## NbSnSi6C4Ge4 [Amm2]
PET-OMAD-S (machine-learned potential) results
volume: 15.8 Å³ per atom

## Sb6WO12 [R-3]
GGA-PBEsol results
formation energy: -1.56 eV per atom

## Zr₄NO [Pmmm]
MS-B86bl results
density of states within about 0.4 eV of the Fermi level: 0.476 states/eV per atom

## C8H12N4 [P-1], at 0.5 GPa
rVV10 results
volume: 8.8 Å³ per atom
experimental value: C8H12N4 (P-1) at ambient pressure: volume = 9.86 Å³/atom (183 K, diffraction)